PBEsol run on monoclinic Na2LiNb3O6 (Cm) finished: bulk modulus = 147 GPa
r2SCAN run on rhombohedral GeTiO3 (R-3) finished: calculated E_g (direct) = 1.666 eV
PBEsol+DMFT run on Nb3In (Pm-3n) finished: max. long-lived d moment (PM state) = 0.210 μ_B, largest instantaneous d-shell moment m_inst = 1.754 μ_B, mass enhancement factor = 1.154
ωB97X run on LaLuO3 (Pnma) finished: calculated E_g (direct) = 11.41 eV; vs experimental value: optical gap = 5.6 eV (at an unstated temperature, on a single crystal)